Calculations on trigonal ordered Na0.5Li2.5Sb (P3m1) with GGA-PBEsol yield a volume of 21.0 Å3/atom.
With MACE-MPA-0 (machine-learned potential), we obtain for orthorhombic NbGe2 (Fddd) a volume of 16.4 Å3/atom.
Measurements on As (R-3m) find a volume of 21.53 Å³/atom (diffraction). With GGA-PBEsol, we obtain for body-centered cubic As a volume of 18.1 Å3/atom.
With GGA-PBEsol, we obtain for tetragonal ordered Ba0.5Sr0.5F2 (P4/nmm) a volume of 17.6 Å3/atom.